Calculations on COS (No. 160) (pressure: 1 GPa) with HISS yield a theoretical E<sub>gap</sub> of 6.48 eV.
With HSE06, we obtain for orthorhombic SnSrO<sub>3</sub> (No. 62) (applied [001]–[010] shear of +5.4%) a theoretical E<sub>gap</sub> of 3.53 eV. In the lab, unstrained SnSrO3 (Pnma) shows a band gap of 3.88 eV (powder, optical absorption edge).